Simulation summary

[PET-OMat-S (machine-learned potential)] Fe4MnNi2 (space group No. 166): elastic constant C44 = 43.63 GPa
[DFT (PBEsol)] Ru3Pt (space group No. 71): volume = 14.3 Å³/atom
[DFT (r2SCAN)] TiS2, sheet: electron affinity = 5.77 eV
[DFT (PBE)] GaAl2BN4 (space group No. 1) (remark: doubtful: the cells may differ in a second way, such as a distortion that only some of them made, so their differences needn't come from the stated change): formation energy = -0.95 eV/atom
[DFT (r2SCAN)] ordered CdS0.5Te0.5 (space group No. 156), P3m1 order with 12% unlike pairs: energy relative to the P3m1 order with 25% unlike pairs = -1.237 meV/atom
[PBE+D3(BJ)] CaF2 (space group Fm-3m), +1% uniaxial strain along [001], other dimensions held: lowest optical phonon at the zone centre (negative if imaginary) = 239.7 cm⁻¹
[hybrid DFT (HSE06)] BaPbSn2O6 (space group No. 107): calculated smallest direct gap = 2.706 eV
[DFT (PBEsol)] KAg2PS4 (space group No. 121), at 4 GPa: mean electron effective mass = 0.23 m_e
[hybrid DFT (HSE06)] elpasolite Cs2LiYCl6: calculated smallest direct gap = 6.382 eV; vs measured: band gap = 7.5 eV (estimate from optical spectroscopy)
[HSE06@PBE] Na3NbO8 (space group No. 121), +2% biaxial strain in the (001) plane, other dimensions held: calculated smallest direct gap = 5.086 eV
[DFT (PBEsol)] LiBiO3 (space group R3c): lowest optical phonon at the zone centre (negative if imaginary) = 153.3 cm⁻¹
[PBE+U] NiZn2V6O18 (space group No. 2): largest spin moment on one atom = 1.770 μB
[LDA (VWN)] L12 Fe3Pt (remark: doubtful): mean Fermi velocity = 2.791 10⁵ m/s
[HSE06@PBE] AlInGa6P2As6 (space group No. 8), +0.75% shear strain between [100] and [010]: calculated smallest direct gap = 1.471 eV
[optB88-vdW] TiSe2 (space group No. 164), on the lattice of SnSe2 (remark: without LO-TO splitting): highest zone-center phonon frequency = 201 cm-1
[DFT-LDA] Li5AgCl6 (space group No. 12), +2% biaxial strain in the (010) plane: lattice constant a = 19.00 Å, lattice constant b = 3.508 Å, lattice constant c = 6.329 Å, density = 2.963 g/cm³, mean distance to the nearest neighbour = 2.513 Å, shortest distance from Cl to its first shell of neighbours = 2.470 Å
[LAK] rock salt ScSb (space group No. 225), +2% uniaxial strain along [001]: volume = 26.8 Å³/atom; vs measured: unstrained ScSb (Fm-3m): volume = 25.05 Å³/atom (diffraction)
[PBE0@PBE] LaYO3 (space group No. 156): calculated band gap = 6.61 eV
[PBE0] NaLaHfTiO6 (space group No. 216): calculated band gap = 4.69 eV
[DFT-LDA] ordered Hf0.25Zr0.75Se2 (space group No. 121): calculated smallest direct gap = 0.634 eV
[AM05] SnO2 (space group No. 181): mean electron effective mass = 0.36 m_e; vs measured: SnO2 (P42/mnm): electron mass = 0.3 m_e (density-of-states)
[DFT-LDA] hexagonal GaTe (space group No. 194): bulk modulus = 28 GPa; vs measured: GaTe (C2/m): bulk modulus = 30 GPa (lattice constants under pressure)
[PET-MAD-S 1.6 (machine-learned potential)] HfMoC2 (space group P4/mmm): formation energy = -0.49 eV/atom
[GW (G0W0@PBE)] HfPtS4 (space group No. 10): calculated smallest direct gap = 1.488 eV
[PBE0@PBE] Ge4STeSe2 (space group Pm), -1.5% biaxial strain in the (001) plane, other dimensions held: calculated band gap = 1.64 eV
[DFT (PBEsol)] α-W2C (space group P-3m1), -1.6% biaxial strain in the (0001) plane: strain normal to the (0001) plane = 1.564 %
[DFT (PBE)] ScCu2GaO4 (space group No. 164), at 3 GPa: mean electron effective mass = 0.47 m_e
[DFT (PBEsol)] VNbO4 (space group No. 65), -3.6% uniaxial strain along [100], other dimensions held: mean distance to the nearest neighbour = 1.940 Å, shortest distance from V to its first shell of neighbours = 1.919 Å, longest distance from V to its first shell of neighbours = 1.972 Å
[DFT (PBEsol)] Al3P2As (space group No. 21): hole mass (harmonic mean over directions) = 0.304 m_e, energy relative to the I-4m2 order = -0.402 meV/atom
[PET-OMat-S (machine-learned potential)] AlPt (space group No. 166): volume = 15.2 Å³/atom
[PBE+U] Ag5HgVO6 (space group P-31c): formation energy = -0.84 eV/atom
[DFT (r2SCAN)] Sn2SbPCl2, sheet: formation energy = -0.40 eV/atom